Compound & Symmetry & System & experimental value & Method & Result \\
\hline
FePd6Au & P4/mmm & Zn substituting for Au, 1 in 4 & - & GGA-PBE & a-axis length 3.931 Å; cell parameter along the c axis 7.857 Å; average bond length at the dopant site (12 nearest neighbors) 2.788 Å; relative change in volume per atom -0.769 % \\
Na4OBr2 & I4/mmm & (001) surface, 21.8 Å film & - & DFT-LDA & surface energy 0.22 J m-2 \\
wurtzite InN & P63mc & - & band gap 0.7 eV (approximate) & HSE & calculated band gap 0.57 eV \\
hexagonal BaVSe$_{3}$ & - & - & volume 24.87 Å³/atom (diffraction) & PET-OMat-S (machine-learned potential) & V/N 25.6 Å³ per atom \\